Simulation summary

PET-OMAD-S (machine-learned potential) run on PtYSiGe (#38), 1 + 1 superlattice finished: bulk modulus = 119 GPa
r2SCAN run on CdFrAs (#187) finished: density = 6.251 g/cm³, mean distance to the nearest neighbour = 3.096 Å, lattice constant a = 4.582 Å, lattice constant c = 5.995 Å, mean distance from Cd to its 3 nearest neighbours = 2.645 Å
PBEsol run on ZnCdSe2 (R3m), 2 + 2 superlattice finished: computed band gap = 0.60 eV; vs lab value: ZnCdSe2 (alloy, F-43m): band gap 2.1 eV (experimental value quoted from Adachi's 2009 compilation)
r2SCAN run on RhCrNb2 (#123) finished: density of states within about 0.4 eV of the Fermi level = 0.749 states/eV per atom